How well do first-principles methods describe MgCuSb (F-43m)?

Volume. Calculations give 21.52 Å³/atom with r²SCAN+rVV10. In the lab it is 19.55 Å³/atom (diffraction).